At the the study of doping limits (r²SCAN+rVV10, against HSE06's band edges) level, CdSbP [#5] shows a n-type doping limit below the conduction-band bottom of -0.39 eV and a p-type doping limit above the valence-band top of 0.01 eV.
According to DFT (r2SCAN), a (100)-oriented surface of Os$_2$FeMn [#40] (slab: large) has an adsorption energy of N by r2SCAN of -1.18 eV, an adsorption energy of O by r2SCAN of -0.82 eV and an adsorption energy of N less that of O by r2SCAN of -0.36 eV.
According to DFT (r2SCAN), Mg$_2$Ag$_2$SrLi$_4$Na$_3$Te$_8$ [#5] has a calculated band gap of 0.00 eV.
According to derived from HSE06, and from the study of a defect (r²SCAN, against HSE06's band edges), Zn-site Li (Li$_\text{Zn}$) in Zn$_2$PCl [#33] has a distance of the dopant's acceptor level from the nearer band edge of 1.17 eV.
According to DFT (r2SCAN), Cd$_3$MgTe$_4$ [#160] has a net moment of 0.00 μB/atom.
At the DFT-PBEsol level, OsSb2Se [P21/c] shows an energy of formation of -0.10 eV/atom.
At the DFT (r2SCAN) level, AlGa$_4$BeIr$_6$ [#4] shows a density of 14.68 g/cm³, an energy above competing phases of 107 meV/atom, a cohesive energy of 5.60 eV/atom and a states at Fermi level of 0.56 per eV per atom.
According to DD-r²SCANH with spin-orbit coupling, Cu$_3$PSeS$_3$ [#31] has a calculated band gap of 1.78 eV. When it is measured, the band gap is 2.06 eV (photoelectrochemical analysis).
According to the study of adsorption in the RPA (on RPBE's orbitals and structures), a (011)-oriented surface of MnP-type platinum silicide (sites: 2) has an energy of CO on one atom less that at its best other site, in the RPA of -0.27 eV.
According to HSE06 with spin-orbit coupling where it matters, over all directions, Bi2MoO6 [Pca21] has a mean electron mass of 1.60 m_e.
According to hybrid DFT (HSE06), MgMnO4 [P-1] has a calculated band gap of 1.19 eV.
According to DFT (r2SCAN), K2NaLa2V3O12 [C2/c] has a shear modulus of 19 GPa and a Young's modulus of 50 GPa.
According to DFT (r2SCAN), NiCoLi [#164] has a bulk modulus of 94 GPa.
According to RPBE, a (10$\bar{1}$1)-oriented surface of Rh$_{12}$GaSb$_{11}$Se$_{12}$ [#143] has an adsorption energy of H by RPBE of -0.04 eV.
At the r²SCAN+rVV10 level, KSc2Sb2 [I4/mmm] shows a density of 3.75 g/cm³, an energy above competing phases of 134 meV/atom, a cohesive energy of 3.80 eV/atom and a states at Fermi level of 0.27 per eV per atom.
At the DFT (r2SCAN) level, BaCu2GeS4 [P3121] shows a net moment of 0.00 μB/atom.
According to hybrid DFT (HSE06), Cd$_5$Hg$_3$P$_{16}$ [#1] has a calculated least direct gap of 1.07 eV and a calculated band gap with spin-orbit coupling of 1.08 eV.
At the DFT (r2SCAN) level, Mg$_{16}$Ca$_7$LiF$_{48}$ [#1] shows an energy of formation of -3.83 eV/atom.
At the r²SCAN+D4 level, MoBi$_3$O$_6$Cl$_3$ [#11] shows a calculated band gap of 1.54 eV.
At the hybrid DFT (HSE06) level, calcium nitride (Ca$_3$N$_2$) [#60] shows a calculated band gap of 2.27 eV. When Ca3N2 (α, anti-bixbyite, Ia-3) is measured, the band gap is 1.55 eV.
At the hybrid DFT (HSE06) level, In$_6$Pd$_4$IrLi$_5$ [#216] shows a calculated band gap of 0.00 eV.
At the DFT (r2SCAN) level, Al$_{18}$Zn$_2$Hf$_3$Mg [#47] shows a volume of 16.5 Å³/atom.
At the DFT (r2SCAN) level, a (110)-oriented surface of Ir$_2$CdSe$_4$ [#227] (remark: may be polar) shows a surface energy of 0.99 J/m2.
According to DFT (r2SCAN), a (104)-oriented surface of IrBaTe$_3$ [#62] has a surface energy of 0.48 J/m2.
At the r²SCAN+rVV10 level, the H interstitial (H$_\text{i}$) in YTbAs$_2$ [#123] (remark: 4f moments left out) shows a change of the cell's net moment with one H atom added of 0.00 μB.
According to DFT-PBEsol, Ca3Cu4Si2 [Cmmm] has a shear modulus of 29 GPa and a Young's modulus of 74 GPa.
According to DFT (r2SCAN), Zr$_3$B$_4$Bi$_2$ [#187] has an energy of formation of -0.76 eV/atom.
At the DFT (r2SCAN) level, the B interstitial (B$_\text{i}$) in Cd$_3$Pt$_5$ [#139] shows a binding energy of one added B atom of 1.70 eV, a volume that one added B atom takes up of 8.8 Å³ and a change of the cell's net moment with one B atom added of 0.00 μB.
At the hybrid DFT (HSE06) level, AlCdCsTe$_3$ [#20] shows a calculated least direct gap of 2.74 eV and a calculated band gap with spin-orbit coupling of 2.39 eV.
At the r²SCAN+D4 level, a (120)-oriented surface of BiLi$_2$AsS$_4$ [#4] shows a surface energy of 0.39 J/m2.
According to r²SCAN+rVV10, Mg$_3$Si$_2$Te$_6$ [#163] has a volume of 28.7 Å³/atom.
According to DFT (r2SCAN), VW5Sn [I4/mmm] has a volume of 16.8 Å³/atom.